Computed values

| Compound | Symmetry | System | Functional | Remark | Highest Γ-point phonon frequency [1/cm] | experiment |
|---|---|---|---|---|---|---|
| Co₂NiAl₃ | C2/m, no. 12 | (001) biaxial strain, ε∥ = -4.5%, ε⊥ = 0 | DFT (PBEsol) | without LO-TO splitting | 489 | - |
| RbBrF₂ | R-3m, no. 166 | - | PET-MAD-S 1.6 (machine-learned potential) | without LO-TO splitting | 479 | - |
| ScBa₂TaO₆ | Amm2, no. 38 | - | DFT (PBEsol) | without LO-TO splitting | 751 | - |
| H₂GaBr₅ | P1, no. 1 | - | HSE06+D3(BJ) | without LO-TO splitting | 2449 | - |
| Be₂SnGeAs₄ | I-4, no. 82 | - | r2SCAN meta-GGA | without LO-TO splitting | 540 | - |
| zinc-blende BeS | F-43m | -2% uniaxial strain along [110] | r2SCAN meta-GGA | without LO-TO splitting | 574 | - |
| HfZr2Pt3Sn3 | Amm2 | on the lattice of HfZr2Pt3Zn3 | r2SCAN meta-GGA | without LO-TO splitting | 251 | - |
| Sr₂BaPbTe₄ | P2/m, no. 10 | - | r2SCAN meta-GGA | without LO-TO splitting | 135 | - |
| Mo₃Sn | P4/mmm, no. 123 | - | N12 | without LO-TO splitting | 247 | - |
| Cs₂MgI₄ | I4/mmm, no. 139 | - | r2SCAN meta-GGA | without LO-TO splitting | 175 | - |
| TiSi3C4 | P3m1 | - | PET-OMat-S (machine-learned potential) | without LO-TO splitting | 835 | - |
| CrPt5 | P4/mmm | - | DFT (PBEsol) | without LO-TO splitting | 274 | - |
| Hf3ZrCN3 | I4mm | - | PET-OMat-S (machine-learned potential) | without LO-TO splitting | 595 | - |
| ZnTe | P6422 | +2.4% biaxial strain in the (11-20) plane | r2SCAN meta-GGA | without LO-TO splitting | 180 | unstrained ZnTe (F-43m): highest zone-centre phonon = 176.8 cm⁻¹ (inelastic neutron scattering at room temperature) |
| Ga2AlN2P | Imm2 | +1.5% biaxial strain in the (100) plane | DFT (PBEsol) | without LO-TO splitting | 618 | - |
| Ca₄BiS₂I | I4/mmm, no. 139 | - | DFT (PBEsol) | without LO-TO splitting | 234 | - |
| scheelite-type calcium molybdate | I4₁/a, no. 88 | - | MACE-MPA-0 (machine-learned potential) | without LO-TO splitting | 835 | highest zone-centre phonon = 880 cm⁻¹ (scheelite, powder, Raman) |
| MgHg₄Te₅ | I-4m2, no. 119 | - | r2SCAN meta-GGA | without LO-TO splitting | 259 | - |
| CsRb₂BiF₆ | R3, no. 146 | (0001) biaxial strain, ε∥ = +1%, ε⊥ = 0 | r2SCAN meta-GGA | without LO-TO splitting | 422 | - |
| Rb2TeS2 | Cmc21 | +3% biaxial strain in the (001) plane, other dimensions held | DFT (PBEsol) | without LO-TO splitting | 316 | - |
| ZrTiSnS₆ | P3m1, no. 156 | uniaxial ε_[11-20] = +2%, ε⊥ = 0 | rVV10 | without LO-TO splitting | 341 | - |
| Hf₂WSb | P4/mmm, no. 123 | - | PET-OMat-S (machine-learned potential) | without LO-TO splitting | 164 | - |
| Y₂ScInN₄ | P4/mmm, no. 123 | - | r2SCAN meta-GGA | without LO-TO splitting | 501 | - |
| Ru₂GaAl | Fm-3m, no. 225 | same cell size and shape as Co₂GaAl | DFT (PBEsol) | without LO-TO splitting | 423 | - |
| kesterite Cu2ZnGeS4 | I-4 | - | HSE06 hybrid DFT | without LO-TO splitting | 382 | - |
| K₂LiYI₆ | R3, no. 146 | - | PET-MAD-S 1.6 (machine-learned potential) | without LO-TO splitting | 184 | - |
| Ti₄O | Pm-3m, no. 221 | same cell size and shape as Zr₄O | r2SCAN meta-GGA | without LO-TO splitting | 273 | - |
| CuAgIn₂Se₂Te₂ | P1, no. 1 | +1.5% shear deformation between [010] and [100] | MACE-MPA-0 (machine-learned potential) | without LO-TO splitting | 184 | - |
| LaScAsTe | R3m, no. 160 | - | DFT (PBEsol) | without LO-TO splitting | 234 | - |
| Ge₃S₅Se | Cm, no. 8 | - | rVV10 | without LO-TO splitting | 350 | - |
| Ag4CuAl5 | P-6m2 | - | HSE06 hybrid DFT | without LO-TO splitting | 283 | - |
| B₆P₂AsSb₃ | P3m1, no. 156 | under biaxial strain of -2.4% in the (10-10) plane | DFT (PBEsol) | without LO-TO splitting | 790 | - |